{"compound": "SnPtSe4", "space_group": "P-3m1", "system": "(0001) in-plane biaxial strain of -1.5%", "method": "r²SCAN", "theoretical band gap [eV]": 0.00}
{"compound": "wurtzite aluminum antimonide", "space_group": "P6_3mc", "method": "HSE06@PBE", "theoretical band gap [eV]": 1.57, "lab value": "AlSb (F-43m): band gap 1.65 eV (300 K)"}
{"compound": "InSbSe3", "space_group": "R3m", "system": "+1.5% equibiaxial strain in (0001), other strain components zero", "method": "rVV10", "theoretical band gap [eV]": 0.42, "lab value": "unstrained InSbSe3 (α, orthorhombic): band gap 1.1 eV"}
{"compound": "copper (Cu)", "system": "at 7.5 GPa", "method": "PBE+D3(BJ)", "theoretical band gap [eV]": 0.00, "lab value": "Cu (Fm-3m) at ambient pressure: band gap 0 eV (a metal, no gap)"}
{"compound": "ordered GeZr0.5Ti0.5O3", "space_group": "Fm-3m", "method": "PBE", "theoretical band gap [eV]": 1.70}
{"compound": "InGaO3", "space_group": "R3c", "method": "MS2", "theoretical band gap [eV]": 1.96, "lab value": "InGaO3 (β-Ga2O3 type, C2/m): band gap 3.3 eV (approximate)"}
{"compound": "TiW2", "space_group": "P-3m1", "method": "r²SCAN", "theoretical band gap [eV]": 0.00}
{"compound": "Ba2TiSnO6", "space_group": "P4/mmm", "system": "+3% equibiaxial strain in (001), other strain components zero", "method": "PBEsol0", "theoretical band gap [eV]": 3.64}
{"compound": "SrAl2Ge2", "space_group": "P-3m1", "method": "PBE", "theoretical band gap [eV]": 0.00}
{"compound": "LaTiO2S", "space_group": "P4/mmm", "system": "at 4 GPa", "method": "LDA", "theoretical band gap [eV]": 0.00}
{"compound": "PdPtCo2O4", "space_group": "C2/m", "system": "+2% biaxial strain in the (010) plane, other dimensions held", "method": "LDA", "theoretical band gap [eV]": 0.00}
{"compound": "CdZn3O4", "space_group": "Amm2", "method": "WC", "theoretical band gap [eV]": 0.40, "lab value": "CdZn3O4 (alloy, P63mc): band gap 2.46 eV (film, near-band-edge luminescence)"}
{"compound": "In5NAs4", "space_group": "R3m", "method": "SCAN", "theoretical band gap [eV]": 0.00}
{"compound": "Li2CdSiS4", "space_group": "I-4", "system": "uniaxial [001] strain of -2%", "method": "HSE06@PBE", "theoretical band gap [eV]": 4.17, "lab value": "unstrained Li2CdSiS4 (Pmn21): band gap 3.76 eV"}
{"compound": "YNi4B", "space_group": "P6/mmm", "system": "+3% uniaxial strain along [11-20]", "method": "PBEsol", "theoretical band gap [eV]": 0.00, "lab value": "unstrained YNi4B (P6/mmm): band gap 0 eV (a metal, no gap)"}
{"compound": "β-GaS", "space_group": "P63/mmc", "method": "GW (G₀W₀@PBE)", "theoretical band gap [eV]": 2.44, "lab value": "band gap 2.5 eV"}
{"compound": "K2CoTiO4", "space_group": "Pmm2", "method": "PBEsol", "theoretical band gap [eV]": 0.00}
{"compound": "PbFCl-type bismuth oxybromide", "method": "GW (G₀W₀@LDA)", "theoretical band gap [eV]": 3.37, "lab value": "band gap 2.92 eV (experimental value quoted from Springer Materials)"}
{"compound": "ZrSi2O6", "space_group": "C222", "system": "uniaxial [100] strain of +1%", "method": "HSE06@PBE", "theoretical band gap [eV]": 6.73}
{"compound": "ordered Ta0.5Nb0.5As", "space_group": "Imm2", "system": "(100) in-plane biaxial strain of +2.4%", "method": "r²SCAN", "theoretical band gap [eV]": 0.00}
{"compound": "AgAlO2", "space_group": "P63/mmc", "method": "PBE", "theoretical band gap [eV]": 1.61, "lab value": "AgAlO2 (Pna21): band gap 2.83 eV"}
{"compound": "W6Ag", "space_group": "Fmmm", "system": "(100) in-plane biaxial strain of +1.6%", "method": "r²SCAN+rVV10", "theoretical band gap [eV]": 0.00}
{"compound": "HfV2MoN4", "space_group": "P2/m", "system": "(001) in-plane biaxial strain of -2.4%", "method": "LDA", "theoretical band gap [eV]": 0.00}
{"compound": "molybdenum trioxide-II", "space_group": "P2_1/m", "system": "uniaxial [010] strain of +0.5%", "method": "rev-vdW-DF2", "theoretical band gap [eV]": 1.71, "lab value": "unstrained MoO3 (orthorhombic alpha-MoO3, Pnma): band gap 3.2 eV"}